crystal  symmetry  method  volume [Å³/atom]  experiment
Al$_3$RbGeSb$_2$  C2/c  DFT-HSE06  28.6  -
NiMn$_2$Ti$_3$Sb$_3$  Imm2  DFT-r2SCAN  18.5  -
Bi$_6$Ba$_5$O$_{18}$  P1  DFT-r2SCAN  15.9  -
Si3As4O12  C2  DFT-r2SCAN  15.0  -
PrBO$_3$  C2/c  DFT-HSE06  12.2  -
ZnMg$_{31}$O$_{32}$  P4/mmm  DFT-r2SCAN  9.3  -
Al$_5$Zn$_3$Ca$_2$  Ibam  DFT-r2SCAN  19.4  -
In$_7$ZnAg$_2$  I4/mmm  DFT-r2SCAN  23.7  -
MgSb$_2$Se$_2$S$_2$  P6$_3$mc  r2SCAN+rVV10  24.0  -
B2 RuAl  Pm-3m  DFT-r2SCAN  13.3  volume = 13.39 Å³/atom (diffraction)
dolomite CaMgC$_2$O$_6$  R$\bar{3}$  DFT-r2SCAN  10.6  volume = 10.65 Å³/atom (diffraction)
In$_{10}$CdCs$_8$  P4/nnc  DFT-r2SCAN  48.0  -